Computed values

Ta2NbTiN4 (Pmm2, orthorhombic); DFT (PBEsol); formation energy -1.40 eV/atom
HfTiMo2 (Fm-3m); SevenNet-0 (machine-learned potential); formation energy -0.23 eV/atom
CsRhS2 (R-3m, rhombohedral); AM05; formation energy -0.68 eV/atom
NaLiAu2Pb2Te4 (P2); N12 (remark: doubtful: it includes the strain energy of another functional's geometry); formation energy -0.36 eV/atom
KLaTe2 (R-3m, rhombohedral); optB88-vdW; formation energy -1.61 eV/atom
Ta6CN5 (Amm2, orthorhombic); PET-MAD-S 1.6 (machine-learned potential); formation energy -1.15 eV/atom
TiIr (Cmmm, orthorhombic); DFT (PBEsol); formation energy -0.86 eV/atom
WPt5 (P-62m, hexagonal); DFT (PBEsol); formation energy -0.19 eV/atom
Li2MgZnAs2 (P-4m2); r2SCAN meta-GGA; formation energy -0.75 eV/atom
VGaCo2 (P4/mmm); DFT (PBEsol); formation energy -0.23 eV/atom [measured: VGaCo2 (Fm-3m): formation enthalpy -113.6 kJ/mol (powder, 298 K, high-temperature direct synthesis calorimetry)]
MgSnCl6 (R-3); HSE06 hybrid DFT; formation energy -1.30 eV/atom
MgBe3Se3Te (Pmm2); TPSS; formation energy -0.80 eV/atom
Y2Co2SiGe (Imma, orthorhombic); r²SCAN+rVV10; formation energy -0.68 eV/atom
BeZnSe2 (I-42d); DFT-LDA; formation energy -0.74 eV/atom
NbTi5C6 (P-3m1, trigonal); r²SCAN+SOC; formation energy -1.00 eV/atom
Pd3InCu2 (P-3m1, trigonal); r²SCAN+D3(BJ); formation energy -0.09 eV/atom
Cd3Ir2Ag (P4/mmm, tetragonal); DFT-LDA; formation energy 0.15 eV/atom
Hg2Al (P2_1/m, monoclinic); r2SCAN meta-GGA (remark: doubtful: it relaxed to a cell whose proportions differ from the given one's by over 8%); formation energy 0.12 eV/atom
Mn2FeOsSi8 (I4/mmm, tetragonal); AM05 (remark: doubtful: it includes the strain energy of another functional's geometry); formation energy -0.42 eV/atom
Sb2S2Se (R-3m, rhombohedral); rVV10; formation energy -0.30 eV/atom
MgYAuGa (F-43m); MACE-MPA-0 (machine-learned potential); formation energy -0.64 eV/atom
V2MoTe6 (C2/m); BEEF-vdW; formation energy -0.26 eV/atom
Ta3Pd2 (I4/mmm, tetragonal); revTPSS; formation energy -0.29 eV/atom
GeHf2SiSb2 (P-4m2, tetragonal); optB86b-vdW; formation energy -0.51 eV/atom